Computed values

When Rh3LiO6 [C2/m] is calculated with r²SCAN, the ΔHf is -1.04 eV/atom.

We ran HSE06+D3 on cadmium(II) chloride [P-3m1] and found that its ΔHf is -1.30 eV/atom. Measurements on CdCl2 (R-3m) find a formation enthalpy of -391.5 kJ/mol (298 K).

We ran r2SCAN+rVV10 on CsCuTeS3 [P213] and found that its ΔHf is -0.51 eV/atom.

When Co2Ti2Sb2H [P-42m] (no spin) is calculated with r2SCAN+rVV10, the ΔHf is -0.45 eV/atom.

We ran r²SCAN on La4Be61Si6 [P321] and found that its ΔHf is -0.09 eV/atom.

We ran r²SCAN on TaHfBa2O6 [P-3m1] and found that its ΔHf is -3.39 eV/atom.

We ran r2SCAN+rVV10 on CuBS2 [I-42d] and found that its ΔHf is -0.46 eV/atom.

We ran r2SCAN+U+rVV10 on β′-molybdic oxide and found that its ΔHf is -1.88 eV/atom. In experiments on MoO3 (Pnma), the formation enthalpy is -181.5 kcal/mol.

We ran r2SCAN+rVV10 on Pt11Te13 [P3m1] and found that its ΔHf is -0.36 eV/atom.

We ran r2SCAN+rVV10 on Sn6Zn5CrMg4As16 [P-4] and found that its ΔHf is -0.24 eV/atom.

When HfGe2O6 [P-31m] is calculated with r²SCAN, the ΔHf is -2.47 eV/atom.

We ran HSE on W3TaCsO12 [R-3] and found that its ΔHf is -2.34 eV/atom.

We ran r2SCAN+U+rVV10 on Re2SnNi2TeO14 [P3] and found that its ΔHf is -1.56 eV/atom.

We ran r2SCAN+rVV10 on Ge3Ir2Te3 [R-3] and found that its ΔHf is -0.39 eV/atom.

We ran r2SCAN+rVV10 on ZnH2O [Cmc21] and found that its ΔHf is -0.73 eV/atom.

We ran r2SCAN+U on W2MnKO8 [P-1] and found that its ΔHf is -2.21 eV/atom.

When ZFO [Fd-3m] is calculated with GGA-PBEsol, the ΔHf is -1.34 eV/atom. When it is measured, the formation enthalpy is -1188 kJ/mol (298.15 K, assessed experimental thermochemistry).

We ran HSE on SrLa23V7O48C [Pm] and found that its ΔHf is -3.26 eV/atom.

When VNi23Mg12O36 [Cm] is calculated with r2SCAN+U, the ΔHf is -1.87 eV/atom.

We ran r²SCAN on Sc2B3C [Pmma] and found that its ΔHf is -0.82 eV/atom.

When Pt5NiCo3 [Imm2] is calculated with r²SCAN, the ΔHf is -0.13 eV/atom.

We ran HSE06+D3 on β-SnS [Cmcm] and found that its ΔHf is -0.52 eV/atom. When SnS (Pnma) is measured, the formation enthalpy is -0.518 eV/atom (298 K).

When MnCuCs2Se2S2 [Fdd2] is calculated with r²SCAN, the ΔHf is -0.94 eV/atom.

We ran r²SCAN on TaSiAs [P4/nmm] and found that its ΔHf is -0.55 eV/atom.